Simulation summary

rutile TiO2 [P42/mnm] by GW (G0W0@PBE) => theoretical band gap 3.16 eV; vs experiment: band gap = 3.0 eV (rutile, direct)
trigonal CdZn$_{2}$SeTe$_{2}$ [P3m1] by PBEsol => energy of formation -0.42 eV/atom
LiNbO2 [P63/mmc], +1% biaxial strain in the (0001) plane by PBE => lowest optical phonon at the zone centre (negative if imaginary) 63.35 cm⁻¹, mean electronic relative permittivity 8.783
cubic Rb$_{2}$AgTiF$_{6}$ [Fm$\bar{3}$m] by PBE => net moment 0.10 μB/atom
PbSi2 [Cm] by PBE => density 5.507 g/cm³, mean distance to the nearest neighbour 2.475 Å, lattice constant a 14.20 Å, lattice constant b 4.083 Å, lattice constant c 12.22 Å, β of the conventional cell 116.3 °
tetragonal BaS$_{3}$ [P$\bar{4}$2$_{1}$m] by WC => volume 23.9 Å³/atom; vs experiment: BaS3 (P21212): volume = 24.16 Å³/atom (diffraction)
Pb3C2Ge [P3m1], -0.75% biaxial strain in the (0001) plane by PBE => volume 23.4 Å³/atom
Ga2AlPAs2 [P3m1], +1% biaxial strain in the (0001) plane by r²SCAN+D3(BJ)-ATM => volume 22.1 Å³/atom